First-principles data

In the lab, CoO (Fm-3m) shows a volume of 9.65 Å³/atom (diffraction). Calculations on CoO (space group P42/mmc) with r²SCAN+U yield a cell volume per atom of 11.8 Å³ per atom.
Calculations on the (001) surface of ZrNbSi (space group Pnma) with r²SCAN yield a specific surface energy of 2.37 J m-2.